First-principles data

When KBrCl2 [R-3m, No. 166] is calculated with r2SCAN, the lowest q = 0 optical phonon frequency ν_opt (minus sign if imaginary) is 82.39 cm⁻¹, the mean electronic dielectric constant ε∞ is 2.508, the static refractive index n(0) averaged over directions is 1.584 and the signed birefringence (nε − nω) is 0.546. We ran r2SCAN on ZnCdMg2Te4 [P-4m2, No. 115] and found that its cell parameter a is 4.521 Å, its unit cell dimension c is 12.85 Å, its volumetric mass density is 4.660 g cm⁻³, its ⟨dNN⟩ is 2.754 Å, its smallest first-neighbour distance of cadmium is 2.828 Å and its first-shell Cd bond distance (max.) is 2.828 Å. We ran N12 on AuPd [Pmma, No. 51] (remark: without LO-TO splitting) and found that its highest optical phonon frequency at Γ is 185 cm⁻¹. In the lab, Sn (I41/amd) shows a volume of 27.05 Å³/atom (diffraction). When β-Sn [I41/amd] is calculated with GFN1-xTB (tight binding), the volume is 22.2 Å^3/atom. When AcLi2NaP2 [P-3m1, No. 164] (-4.5% biaxial strain in the (0001) plane, other dimensions held) is calculated with PBEsol (remark: without LO-TO splitting), the highest optical phonon frequency at Γ is 443 cm⁻¹. When Al5GaP6 [P-4m2, No. 115] (at 1 GPa) is calculated with PBEsol, the lowest q = 0 optical phonon frequency ν_opt (minus sign if imaginary) is 76.44 cm⁻¹, the directionally averaged lattice thermal conductivity κL at 300 K is 42.16 W/(m K), the in-plane (⊥ c) lattice thermal conductivity at 300 K is 47.71 W/(m K), the lattice contribution to the c-axis thermal conductivity at 300 K is 31.07 W/(m K) and the isotropic average of the lattice thermal conductivity tensor at 300 K in the absence of isotopic disorder is 42.65 W/(m K). When Cd5SSeTe3 [R3m, No. 160] is calculated with r2SCAN, the formation energy per atom is -0.62 eV per atom. When Sn2CdBr6 [C2/m, No. 12] is calculated with rVV10, the volume is 30.8 Å^3/atom. When unstrained SnI2 (C2/m) is measured, the band gap is 2.4 eV. We ran evGW0@r2SCAN on stannous iodide [R-3m, No. 166] (on the lattice of PbI2) and found that its computed Eg is 2.85 eV. We ran WC on SnGaRh6 [Cmmm, No. 65] and found that its density of states within about 0.4 eV of the Fermi energy is 1.024 states/eV per atom. We ran PET-OMat-S (machine-learned potential) on Co2NiAl2 [R3m] and found that its elastic stiffness coefficient c44 is 64.36 GPa, its VRH Poisson's ratio is 0.321, its polycrystalline longitudinal sound velocity is 6.110 km s⁻¹, its polycrystalline transverse sound velocity is 3.136 km s⁻¹ and its Debye temperature from elastic constants is 459.8 K. When IrAgNiCo [Pmm2, No. 25] is calculated with optB88-vdW, the magnetic moment is 0.66 μB per atom. When HgMg3S4 [P-43m, No. 215] (+2% biaxial strain in the (110) plane) is calculated with HSE06, the computed Eg is 2.78 eV. When AlGaSc3N5 [I4mm, No. 107] is calculated with PBEsol (remark: doubtful: the gap is so narrow that the bands may be inverted), the harmonic mean of the directional hole effective masses is 0.309 mₑ. We ran PBEsol on Ga2In5As3P4 [R3m, No. 160] and found that its elastic stiffness coefficient c44 is 28.93 GPa, its VRH Poisson's ratio is 0.284, its theoretical Vickers hardness (Hv, empirical model) is 4.898 GPa, its polycrystalline longitudinal sound velocity is 4.623 km s⁻¹, its polycrystalline transverse sound velocity is 2.538 km s⁻¹ and its Debye temperature from elastic constants is 288.0 K. When Rh2CoAl3 [P4/mmm] is calculated with MS0, the density of states within about 0.2 eV of the Fermi energy is 0.222 states/eV per atom, the spin polarization near EF is 38.04 % and the largest single-site spin moment (m_max) is 0.800 Bohr magnetons.